orthorhombic ordered KCl0.75Br0.25 in Pmmm, orthorhombic, (010) in-plane biaxial strain of -1.2% by HSE06@PBE -> computed E_gap 6.03 eV
orthorhombic Pb2Si2CGe3 in Cmm2, orthorhombic by DFT-PBE -> D(E) averaged from about 0.4 eV below to about 0.4 eV above E_F 0.097 states/eV per atom
monoclinic TaZr3Si3Ge in Pm, monoclinic by PET-MAD-S 1.6 (machine-learned potential) -> G_H 87.59 GPa, VRH-averaged elastic modulus E 218.3 GPa, ν_H 0.246, polycrystalline longitudinal sound velocity 5.937 km s⁻¹, v_t (polycrystal) 3.444 km s⁻¹, θ_D from the mean sound velocity 440.9 K
tetragonal ordered Ba0.5Ca0.5TiO3 in P4/mmm, tetragonal, shear strain of +1.8% between the [110] and [001] directions by r2SCAN+D3(BJ)-ATM -> strain energy E_s 1.156 meV/atom, τ_shear 1.768 GPa
CsCl-type potassium iodide by DFT-PBE -> ν_H 0.315; vs measured: KI (Fm-3m): Poisson's ratio = 0.3
orthorhombic ordered Si0.5Ge0.25Sn0.25 in Pmm2, orthorhombic, (001) plane strained biaxially by -2.4%, remaining dimensions unchanged by DFT-PBE -> strain energy E_s 14.31 meV/atom, mean biaxial stress (tension positive) -4.023 GPa
hexagonal Ti6AlSiC4 in P-6m2, hexagonal, (0001) in-plane biaxial strain of +2% by DFT-PBEsol -> unit-cell parameter a 3.108 Å, c-axis lattice parameter 17.83 Å, density 4.345 g/cc, mean NN distance 2.219 Å, minimum first-shell distance around Si 2.692 Å, longest Si bond length in the first coordination shell 2.692 Å; vs measured: unstrained Ti3Si0.5Al0.5C2 (alloy, P63/mmc): density = 4.35 g/cm³ (polycrystal, 298 K)
cubic cadmium fluoride, ε_[110] = -4.5%, uniaxial by PET-OMat-S (machine-learned potential) -> volume per atom 13.7 Å3/atom; vs measured: unstrained CdF2 (Fm-3m): volume = 13.03 Å³/atom (diffraction)